* B2 CuY: LDA volume per atom 19.1 Å³/atom
* PbAg2S2 (space group P-3m1): GGA-PBEsol volume per atom 21.3 Å³/atom
* Al3NP2 (space group P3m1), biaxial ε∥ = -1.6%, (11-20) plane: r²SCAN volume per atom 16.5 Å³/atom
* TiRuCN (space group P3m1): WC volume per atom 11.2 Å³/atom
* TiMo2 (space group P-3m1): GGA-PBE volume per atom 15.9 Å³/atom
* hexagonal close-packed magnesium metal, biaxial ε∥ = +4.5%, (10-10) plane: PET-OMAD-S (machine-learned potential) volume per atom 23.8 Å³/atom [experiment: unstrained Mg (P63/mmc): volume 23.24 Å³/atom (diffraction)]
* AlSb (space group F-43m): PBE+D3 volume per atom 29.8 Å³/atom [experiment: volume 28.86 Å³/atom (diffraction)]
* CuAl (space group P2/m): EAM (force field) (remark: doubtful: it relaxed to a cell whose proportions differ from the given one's by over 8%) volume per atom 14.5 Å³/atom [experiment: CuAl (C2/m): volume 14.03 Å³/atom (diffraction)]
* SiC (carborundum) (space group P3m1), biaxial ε∥ = -0.75%, (0001) plane: GGA-PBEsol volume per atom 10.6 Å³/atom [experiment: unstrained SiC (27-layer polytype, R3m): volume 10.34 Å³/atom (diffraction)]
* CsCl-type caesium bromide: LDA volume per atom 35.2 Å³/atom
* wurtzite cuprous chloride: GGA-PBE volume per atom 20.1 Å³/atom [experiment: volume 21.25 Å³/atom (diffraction)]
* ScAuGe (space group P63mc): GGA-PBEsol volume per atom 18.2 Å³/atom [experiment: volume 18.34 Å³/atom (diffraction)]
* SrGa4 (space group I4/mmm): GGA-PBEsol volume per atom 20.5 Å³/atom [experiment: volume 21.19 Å³/atom (diffraction)]
* zinc-blende mercuric telluride: PBE+D3(BJ) volume per atom 35.0 Å³/atom [experiment: volume 33.85 Å³/atom (diffraction)]
* K5Na3O4 (space group P-43m): GGA-PBEsol volume per atom 18.9 Å³/atom
* TiAgAl2 (space group P3m1): r²SCAN volume per atom 16.4 Å³/atom
* GaBP2 (space group R3m): PET-MAD-S 1.6+D3(BJ) (machine-learned potential) volume per atom 15.5 Å³/atom
* KLaO2 (space group R-3m): PET-OMAD-S (machine-learned potential) volume per atom 18.0 Å³/atom [experiment: volume 18.49 Å³/atom (diffraction)]
* brucite MgH2O2, +1% strain applied along the [11-20] axis: PBE+rVV10L volume per atom 8.1 Å³/atom [experiment: unstrained MgH2O2 (P-3m1): volume 8.20 Å³/atom (diffraction)]
* MgPb3S4 (space group Pm-3m): r²SCAN volume per atom 24.9 Å³/atom
* RuO2 (space group P42/mnm): r²SCAN volume per atom 10.4 Å³/atom [experiment: volume 10.46 Å³/atom (diffraction)]
* PtCu2Al (space group Fm-3m): GGA-PBEsol volume per atom 13.0 Å³/atom
* beta-LiAl (space group Fd-3m), -2% uniaxial strain along [110]: PBE+D3(BJ) volume per atom 15.0 Å³/atom
* NaCl-type indium(II) telluride, under 2 GPa: GGA-PBEsol volume per atom 28.1 Å³/atom [experiment: InTe (Fm-3m) at ambient pressure: volume 29.22 Å³/atom (diffraction)]
* B1 lead(II) selenide, +2.4% strain applied along the [001] axis: GFN1-xTB (tight binding) volume per atom 26.6 Å³/atom [experiment: unstrained PbSe (Fm-3m): volume 28.71 Å³/atom (diffraction)]
* VGeSi (space group P4/nmm): PET-OMat-S (machine-learned potential) volume per atom 13.9 Å³/atom
* zinc-blende AlAs (space group F-43m): GGA-PBEsol volume per atom 22.9 Å³/atom [experiment: volume 22.67 Å³/atom (diffraction)]
* purple gold (AuAl2), biaxial ε∥ = +2%, (001) plane: LDA volume per atom 17.9 Å³/atom [experiment: unstrained AuAl2 (Fm-3m): volume 18.00 Å³/atom (diffraction)]
* rock-salt titanium monocarbide: GGA-PBEsol volume per atom 9.9 Å³/atom [experiment: volume 10.13 Å³/atom (diffraction)]
* wurtzite boron monophosphide, biaxial ε∥ = +1%, (0001) plane: GFN1-xTB (tight binding) volume per atom 12.2 Å³/atom [experiment: unstrained BP (F-43m): volume 11.68 Å³/atom (diffraction)]
* antifluorite dilithium selenide, biaxial ε∥ = -1%, (111) plane: GGA-PBEsol volume per atom 17.3 Å³/atom [experiment: unstrained Li2Se (Fm-3m): volume 18.05 Å³/atom (diffraction)]
* half-Heusler yttrium platinum bismuth: GGA-PBEsol volume per atom 24.5 Å³/atom